compound, space group, system, functional, result, measured
CoCu3Ti4, Pmm2, -, PET-OMat-S (machine-learned potential), E_f -0.16 eV per atom, -
Fe7Pt, Cmmm, -, PBEsol, DOS near E_F (about ±0.2 eV) 0.933 states/eV per atom; near-E_F spin polarization 14.02 %; largest on-site spin moment 2.565 μB, -
ordered Hf0.25Ti0.75Se2, C2/m, under 0.5 GPa, revTPSS, DOS near E_F (about ±0.4 eV) 0.259 states/eV per atom, -
HfLaO6Sb, P312, biaxially strained by -0.5% in the (11-20) plane, PBEsol, onset energy of strong light absorption (abs. coeff. 10/μm) 4.274 eV; reflectance at 589 nm 13.18 %; refractive index at a wavelength of 589 nm 2.140; absorption index k at 589 nm 0.000; refractive index at a wavelength of 193 nm 2.649; absorption index k at 193 nm 0.706, -
Ag2BeSnTe4, P1, -, MACE-MPA-0 (machine-learned potential), "Voigt–Reuss–Hill shear modulus 11.99 GPa; Young's modulus (Voigt–Reuss–Hill average) 32.61 GPa; highest phonon frequency at q = 0 for the cell used in the calculation 434.1 cm^-1; configurational energy (I-42m ordering taken as zero) 12.32 meV atom⁻¹; polycrystalline Poisson's ratio ν (Hill average) 0.360; speed of sound (longitudinal, polycrystalline) 3.101 km s⁻¹", -
LaZnSi2, P21/m, -, PBEsol, average volume per atom 19.3 Å³ per atom, -
pyrochlore gadolinium stannate, -, sheared by +1.8% between the [110] and [001] axes, HSE06, largest on-site spin moment 6.844 μB, "unstrained Gd2Sn2O7 (pyrochlore, Fd-3m): ordered moment = 6 μB (for Gd, 0.1 K, powder neutron diffraction)"
Ag2CuIn2, C2/m, -, r2SCAN, distance from copper to the closest atom in its first coordination shell 2.674 Å; maximum first-shell bond length around copper 2.720 Å, -